Simulation summary

## rocksalt CaS (space group Fm-3m, no. 225), under 0.5 GPa pressure
SevenNet-0 (machine-learned potential) results
remark: without LO-TO splitting
maximum zone-center phonon frequency (no LO-TO splitting): 204 cm^-1
expt.: CaS (Fm-3m) at ambient pressure: highest zone-centre phonon 232 cm⁻¹ (infrared spectroscopy)

## ordered Pb3P0.5As1.5 (space group R-3m, no. 166)
PET-MAD-S 1.6 (machine-learned potential) results
remark: without LO-TO splitting
maximum zone-center phonon frequency (no LO-TO splitting): 136 cm^-1

## CdZnSSe (space group P3m1, no. 156), under 2 GPa pressure
LDA results
remark: without LO-TO splitting
maximum zone-center phonon frequency (no LO-TO splitting): 296 cm^-1

## ordered Mg0.75Zn0.25O (space group Cmmm, no. 65), uniaxial strain ∥ [010]: -0.8%
PBEsol results
remark: without LO-TO splitting
maximum zone-center phonon frequency (no LO-TO splitting): 554 cm^-1

## rhombohedral Sb (space group R-3m, no. 166), +1.5% strain along [11-20], no Poisson relaxation
PET-MAD-S 1.6 (machine-learned potential) results
remark: without LO-TO splitting
maximum zone-center phonon frequency (no LO-TO splitting): 159 cm^-1
expt.: Sb (R-3m): highest zone-centre phonon 150 cm⁻¹ (at room temperature, by Raman spectroscopy, on crystalline antimony of 99.999% purity)

## Pt3Te2, 2D sheet, isotropic in-plane strain of -2%
PBE results
remark: without LO-TO splitting
maximum zone-center phonon frequency (no LO-TO splitting): 181 cm^-1

## Sn2GePb (space group Pmm2, no. 25)
SevenNet-0 (machine-learned potential) results
remark: without LO-TO splitting
maximum zone-center phonon frequency (no LO-TO splitting): 182 cm^-1

## In3GaAl2Sb6 (space group P3m1, no. 156)
PBEsol results
remark: without LO-TO splitting
maximum zone-center phonon frequency (no LO-TO splitting): 311 cm^-1

## Cs2HgF4 (space group I4/mmm, no. 139), biaxial ε∥ = +1.5%, (001) plane
LDA results
remark: without LO-TO splitting
maximum zone-center phonon frequency (no LO-TO splitting): 364 cm^-1

## KLi2AuO2 (space group I4mm, no. 107)
SevenNet-0 (machine-learned potential) results
remark: without LO-TO splitting
maximum zone-center phonon frequency (no LO-TO splitting): 617 cm^-1

## ordered Ta0.75Nb0.25 (space group Fm-3m, no. 225)
r2SCAN results
remark: without LO-TO splitting
maximum zone-center phonon frequency (no LO-TO splitting): 188 cm^-1

## Ta3Se4 (space group C2/m, no. 12)
PET-OMat-S (machine-learned potential) results
remark: without LO-TO splitting
maximum zone-center phonon frequency (no LO-TO splitting): 248 cm^-1

## rhombohedral InSe
r2SCAN+D3(BJ)-ATM results
remark: without LO-TO splitting
maximum zone-center phonon frequency (no LO-TO splitting): 228 cm^-1
expt.: highest zone-centre phonon 227 cm⁻¹ (gamma (layered), Raman)

## LaAlPAs (space group P3m1), on the lattice of InAlPAs
PBEsol results
remark: without LO-TO splitting
maximum zone-center phonon frequency (no LO-TO splitting): 423 cm^-1

## alpha-Ti (space group P63/mmc)
PBE results
remark: without LO-TO splitting
maximum zone-center phonon frequency (no LO-TO splitting): 176 cm^-1

## hexagonal HfB2
r2SCAN results
remark: without LO-TO splitting
maximum zone-center phonon frequency (no LO-TO splitting): 816 cm^-1

## Ba2NiB6O12 (space group R-3)
PET-OMat-S (machine-learned potential) results
remark: without LO-TO splitting
maximum zone-center phonon frequency (no LO-TO splitting): 1500 cm^-1

## AlB2 (space group P6/mmm, no. 191), biaxial ε∥ = +1.5%, (10-10) plane
PBEsol results
remark: without LO-TO splitting
maximum zone-center phonon frequency (no LO-TO splitting): 979 cm^-1
expt.: unstrained AlB2 (hexagonal AlB2-type, P6/mmm): highest zone-centre phonon 980 cm⁻¹ (Raman scattering)

## TaS2, 2D sheet, isotropic in-plane strain of -0.8%
CHGNet 0.3.0 (machine-learned potential) results
remark: without LO-TO splitting
maximum zone-center phonon frequency (no LO-TO splitting): 333 cm^-1

## InAl3O6 (space group R3)
PBE results
remark: without LO-TO splitting
maximum zone-center phonon frequency (no LO-TO splitting): 685 cm^-1

## GaB4N5 (space group R3m)
PET-MAD-S 1.6 (machine-learned potential) results
remark: without LO-TO splitting
maximum zone-center phonon frequency (no LO-TO splitting): 1247 cm^-1

## MoRu2Al (space group Fm-3m)
PET-OMat-S (machine-learned potential) results
remark: without LO-TO splitting
maximum zone-center phonon frequency (no LO-TO splitting): 300 cm^-1

## HgZnSeTe (space group R3m, no. 160), uniaxial strain ∥ [0001]: -2%
PBE results
remark: without LO-TO splitting
maximum zone-center phonon frequency (no LO-TO splitting): 200 cm^-1

## GaTe, 2D sheet, isotropic in-plane strain of +3%
PBEsol results
remark: without LO-TO splitting
maximum zone-center phonon frequency (no LO-TO splitting): 279 cm^-1